Simulation summary

Ruddlesden–Popper Zr2Ba3O7; r²SCAN; cell volume per atom: 16 A^3/atom
ullmannite-type PdSbS (P213); r2SCAN+rVV10; cell volume per atom: 20 A^3/atom
ULu2O6 (P2/c); r²SCAN; cell volume per atom: 12 A^3/atom
CuIr3 (Pm-3m); r²SCAN; cell volume per atom: 14 A^3/atom
YTaC2 (R-3m); r²SCAN; cell volume per atom: 13 A^3/atom
CaIn2N2 (R-3m); r²SCAN; cell volume per atom: 16 A^3/atom
Sr2Sb2O7 (Imma); HSEsol; cell volume per atom: 13 A^3/atom
La2SiO5 (P21/c); PBE0; cell volume per atom: 15 A^3/atom
alpha-Fe2O3; r2SCAN+U; cell volume per atom: 10 A^3/atom; vs lab value: volume = 10.06 Å³/atom (diffraction)
Pd3NdSe4 (Pm-3n); r²SCAN; cell volume per atom: 22 A^3/atom
Mo2ZrO8 (Pmn21); r²SCAN; cell volume per atom: 18 A^3/atom; vs lab value: volume = 17.87 Å³/atom (diffraction)
GaCoLa2O6 (C2/m); r2SCAN+rVV10; cell volume per atom: 11 A^3/atom
Pt8Sr2P (Amm2); r²SCAN; cell volume per atom: 19 A^3/atom
Ag3PrSe3 (P-31m); HSE; cell volume per atom: 25 A^3/atom
FeY3O6 (R-3); r2SCAN+U; cell volume per atom: 14 A^3/atom
Sc5SbTe4 (I4/m); r²SCAN; cell volume per atom: 26 A^3/atom